Simulation summary

β-Rb2C2O4 | DFT-r2SCAN | G: 12 GPa | E: 31 GPa
Ti5Si4 in Pnma, No. 62 | DFT-r2SCAN | G: 101 GPa | E: 248 GPa [lab value: Ti5Si4 (P41212): Young's modulus = 241 GPa (polycrystal, nanoindentation at 50 mN)]
danburite (CaSi2B2O8) | DFT-r2SCAN | G: 69 GPa | E: 171 GPa [lab value: shear modulus = 64.2 GPa (danburite, single crystal, 298 K, isotropic average)]
PaVO5 in Pbcm, No. 57 | DFT-r2SCAN | G: 66 GPa | E: 174 GPa